Simulation summary

Q: What does hybrid DFT (HSE06) give for tetragonal BaZrN$_2$ [#129]?
A: The computed band gap is 2.09 eV.
Experiment gives it a band gap of 1.97 eV (polycrystal, optical absorption edge).